First-principles data

Ge$_2$SbS$_2$I$_3$ [Cmcm, no. 63], at 0.5 GPa by HSE06@PBE => computed E$_g$ (direct) 1.369 eV
HfNb [R-3m] by PET-OMat-S (machine-learned potential) => volume 20.5 A^3/atom
cubic CoLaO$_3$, at 2.5 GPa by MACE-MPA-0 (machine-learned potential) => volume 11.5 A^3/atom; vs measured: CoLaO3 (Pm-3m) at ambient pressure: volume = 11.15 Å³/atom (diffraction)
orthorhombic ordered Ba0.5Ca0.5TiO3 [Imm2] by MACE-MPA-0+D3(BJ) (machine-learned potential) => volume 12.2 A^3/atom
Sn3SiGe4 [Amm2], -0.8% uniaxial strain along [001] by GFN1-xTB (tight binding) => energy relative to the unstrained structure 0.183 meV/atom, uniaxial tensile stress (negative in compression) -0.304 GPa
K$_5$PH$_2$ [P4/mmm, no. 123] by PET-OMat-S+D3(BJ) (machine-learned potential) => lowest optical phonon frequency at Γ (imaginary shown as negative) 58.33 cm⁻¹
alpha-Th, started as I4/mmm by LDA => electronic DOS in a window of about ±0.2 eV centered on the Fermi energy 1.249 states/eV per atom, Fermi velocity averaged over the Fermi surface 6.971 10⁵ m/s, isotropic shear modulus μ (Hill approximation) 47.37 GPa, Young's modulus (Voigt–Reuss–Hill average) 113.5 GPa, elastic tensor component C$_{11}$ 97.85 GPa, elastic tensor component C$_{12}$ 45.18 GPa; vs measured: shear modulus = 29 GPa (0 K), Young's modulus = 71 GPa (298 K), C11 = 75.3 GPa (α, fcc, single crystal, 300 K, adiabatic), C12 = 48.9 GPa (single crystal, 300 K, ultrasonic resonance and pulse-echo)
Zn$_6$Cd$_2$SeS$_5$Te$_2$ [Cmm2, no. 35], +2% biaxial strain in the (001) plane, other dimensions held by PBE (remark: doubtful) => hole effective mass (harmonic mean over directions) 0.252 m₀
Heusler AlAu$_2$Mn by PBEsol => lowest optical phonon frequency at Γ (imaginary shown as negative) 85.92 cm⁻¹
Ru$_2$LaGe$_2$ [I4/mmm, no. 139], -1% biaxial strain in the (110) plane by MACE-MPA-0 (machine-learned potential) => lowest optical phonon frequency at Γ (imaginary shown as negative) 73.79 cm⁻¹
HfNb3S8 [P2/m] by PBE (remark: doubtful: it includes the strain energy of another functional's geometry) => ΔE relative to the P-3m1 configuration -0.348 meV/atom
TaMo3S8 [Imm2], -2.25% biaxial strain in the (010) plane by r2SCAN+rVV10 => electronic DOS in a window of about ±0.4 eV centered on the Fermi energy 0.261 states/eV per atom
trigonal Te [P3$_1$21, no. 152], -1% biaxial strain in the (0001) plane by PBE+D4 (remark: doubtful: so small a gap may close between the k-points) => computed band gap E$_g$ 0.09 eV; vs measured: unstrained Te (P3121): band gap = 0.33 eV
ordered SnS$_{0.5}$Se$_{0.5}$, sheet by HSE06@PBE => E$_{vac}$ − E$_{VBM}$ 4.40 eV
Ag$_2$SO$_4$ [Fddd, no. 70], on the lattice of Na2SO4 by r2SCAN (remark: without LO-TO splitting) => highest Γ-point phonon frequency 1111 cm⁻¹
HInO2 [Pmn21], -1.5% uniaxial strain along [001] by PBEsol => volume 9.9 A^3/atom; vs measured: unstrained HInO2 (Pmn21): volume = 9.80 Å³/atom (diffraction)
MgHgF4 [Cmmm], -1.6% biaxial strain in the (100) plane by LDA => computed band gap E$_g$ 2.20 eV
SbBiSe$_2$Te, sheet by PBEsol => computed band gap E$_g$ 0.76 eV
MoWSe$_2$Te$_2$ [P-6m2, no. 187] by revPBE => electron effective mass m* 0.65 m₀
ScSrB$_4$C$_4$ [P4/m, no. 83], -1% uniaxial strain along [110] by PET-OMat-S (machine-learned potential) => volume 10.5 A^3/atom
PbCaTi2O6 [R3m], -3% biaxial strain in the (0001) plane by PBEsol => unit-cell parameter a 5.332 Å, unit-cell edge length c 13.97 Å, mass density 6.355 g/cc, mean nearest-neighbour (NN) spacing 1.979 Å, shortest O nearest-neighbour distance 1.851 Å, largest O–ligand distance in the first coordination shell 2.027 Å
TaScBa$_2$O$_6$ [Pmm2, no. 25], +3% uniaxial strain along [100], other dimensions held by rSCAN (remark: doubtful) => hole effective mass (harmonic mean over directions) 1.661 m₀
PtSnS$_4$, sheet, +2% biaxial strain in its plane by PBE => electron affinity (EA) 4.90 eV
CuSn3O4 [P4mm], +2% biaxial strain in the (001) plane by LDA => electronic DOS in a window of about ±0.2 eV centered on the Fermi energy 0.236 states/eV per atom